MACE-MPA-0 (machine-learned potential) predicts that NiMn (P-6m2) has a formation energy of 0.1 eV per atom.

PET-MAD-S 1.6 (machine-learned potential) gives Ni4N (P-43m, No. 215) (+2% biaxial strain in the (001) plane, other dimensions held) an energy relative to the unstrained cell of 9.541 meV/atom and a mean in-plane stress, positive in tension of 6.954 GPa.

PBEsol gives Nb4AsP3 (C2, No. 5) (+2% biaxial strain in the (010) plane, other dimensions held) a theoretical band gap of 0.0 eV.

PBEsol predicts that spinel Mg2GeO4 (remark: without LO-TO splitting) has a highest zone-center phonon of 744 cm⁻¹. In experiments on it, the highest zone-centre phonon is 777 cm⁻¹ (powder, Raman).

PBE gives Nb2CN (R-3m, No. 166) (+1% biaxial strain in the (10-10) plane, other dimensions held) a density of states within about 0.2 eV of the Fermi level of 0.313 states/eV per atom and a mean Fermi velocity of 7.299 10⁵ m/s.

LDA predicts that MnAu (Pm-3m) (remark: not the ground state) has a magnetic moment of 1.9 μB per atom.

CHGNet 0.3.0 (machine-learned potential) predicts that AlSc3N4 (Cmmm, No. 65) (+1% uniaxial strain along [001]) has a lowest optical phonon at the zone centre (negative if imaginary) of -118.1 cm⁻¹.

PET-OMAD-S (machine-learned potential) gives SnSbCl (P3m1) (remark: doubtful: it relaxed to a cell whose proportions differ from the given one's by over 8%) a formation energy of -0.2 eV per atom.

r2SCAN gives Al3CuNiRh (Cmcm, No. 63) a density of states within about 0.4 eV of the Fermi level of 0.360 states/eV per atom.

GFN1-xTB (tight binding) predicts that W2SSe3 (Pmn2_1, No. 31) (-1.5% biaxial strain in the (001) plane) has a hole mass (harmonic mean over directions) of 0.837 m_e, an energy relative to the unstrained cell of 5.549 meV/atom and a mean in-plane stress, positive in tension of -3.331 GPa.

LDA (VWN) gives NiPtFePd (Pmmm, No. 47) a density of states within about 0.2 eV of the Fermi level of 0.926 states/eV per atom, a spin polarisation near the Fermi level of -59.49 % and a largest spin moment on one atom of 3.121 μB.

PBEsol predicts that AlInSc3N5 (R3m, No. 160) (+1% biaxial strain in the (0001) plane) has a lattice constant a of 3.170 Å, a lattice constant c of 38.16 Å, a density of 5.200 g/cm³, a mean distance to the nearest neighbour of 2.207 Å, a shortest distance from N to its first shell of neighbours of 2.130 Å and a longest distance from N to its first shell of neighbours of 2.324 Å.

LDA predicts that RhRu3N (Pm-3m, No. 221) has a longitudinal speed of sound in a polycrystal of 6.959 km/s, a transverse speed of sound in a polycrystal of 3.786 km/s and an elastic Debye temperature of 547.7 K.

PET-OMat-S (machine-learned potential) predicts that Ti3Zr2 (R-3m, No. 166) has a formation energy of 0.1 eV per atom.

HSE06@PBE gives Cd6S5Se (Cm, No. 8) (+3% biaxial strain in the (001) plane) a theoretical smallest direct gap of 1.774 eV.

PBEsol gives Pt3Zn2La (Cmmm, No. 65) (-0.8% uniaxial strain along [010]) (remark: doubtful: the k-mesh, or the interpolation on it, may be too coarse) a density of states within about 0.2 eV of the Fermi level of 0.530 states/eV per atom.

GFN1-xTB (tight binding) gives W3TaS8 (Cm, No. 8) (-1% biaxial strain in the (100) plane) a volume of 16 Å³ per atom.

Tersoff (force field) gives SiO2 (P6_322, No. 182) a volume of 17 Å³ per atom. As measured, SiO2 (P3221) has a volume of 12.55 Å³/atom (diffraction).

LDA predicts that Sc3P2 (P4/m, No. 83) (-1.5% biaxial strain in the (001) plane, other dimensions held) has a density of states within about 0.4 eV of the Fermi level of 0.844 states/eV per atom.

PBE predicts that zinc-blende CdTe (F-43m, No. 216) (-4.5% uniaxial strain along [111], other dimensions held) (remark: without LO-TO splitting) has a highest zone-center phonon of 142 cm⁻¹. Experimentally, unstrained CdTe (F-43m) has a highest zone-centre phonon of 141 cm⁻¹ (Raman scattering).

GLLB-SC gives Ti2N2O (Cmc21) an electron effective mass of 1.02 electron masses.

r2SCAN gives Sc6InAlN8 (P-42m) a theoretical band gap of 2.7 eV.

PET-MAD-S 1.6 (machine-learned potential) gives AlF3 (Pm-3m) (+1% biaxial strain in the (001) plane) an energy relative to the unstrained cell of 2.381 meV/atom and a mean in-plane stress, positive in tension of 3.214 GPa.

PBE+D4 gives HgZnTe2 (R3m) (+3.6% biaxial strain in the (11-20) plane) a volume of 33 Å³ per atom.

PBEsol predicts that NiAs-type RhTe has a lattice constant a of 4.010 Å, a lattice constant c of 5.592 Å, a density of 9.829 g/cm³, a mean distance to the nearest neighbour of 2.705 Å and a shortest distance from Rh to another atom of 2.705 Å. Experiment gives it a = 3.987, c = 5.661 Å (NiAs type, 298 K).

PBEsol predicts that CuPt (P4/mmm, No. 123) has a lattice constant a of 2.728 Å, a lattice constant c of 3.569 Å, a density of 16.17 g/cm³, a mean distance to the nearest neighbour of 2.628 Å, a shortest distance from Pt to its first shell of neighbours of 2.628 Å and a longest distance from Pt to its first shell of neighbours of 2.728 Å. Experimentally, CuPt (hongshiite, R-3m) has a density of 15.75 g/cm³.

GW (G0W0 from PBE) predicts that NbLiO2 (P6_3/mmc, No. 194) (+1% biaxial strain in the (11-20) plane) has a theoretical band gap of 2.3 eV.

PBE+D3(BJ) predicts that VOClBr (Imm2, No. 44) has a density of states within about 0.2 eV of the Fermi level of 0.348 states/eV per atom, a mean Fermi velocity of 1.382 10⁵ m/s, a spin polarisation near the Fermi level of 99.96 % and a largest spin moment on one atom of 1.059 μB.

rSCAN gives HfSiC2 (R3m, No. 160) a formation energy of -0.2 eV per atom.

PBEsol predicts that GeBiSbTe4 (C2/m, No. 12) (-2.4% biaxial strain in the (001) plane) has a lattice constant a of 25.80 Å, a lattice constant b of 4.159 Å, a lattice constant c of 7.668 Å, a density of 7.435 g/cm³, a mean distance to the nearest neighbour of 2.968 Å and a shortest distance from Sb to its first shell of neighbours of 2.976 Å.

PET-OMat-S (machine-learned potential) gives CrTiNbN3 (P-3m1) a formation energy of -1.0 eV per atom.

HSE06 predicts that CuSiO3 (Pmn21) (at 2 GPa) has a theoretical band gap of 0.0 eV. When CuSiO3 (dehydrated dioptase, R-3) at ambient pressure is measured, the band gap is 3.52 eV (powder, 300 K, UV-VIS reflectance).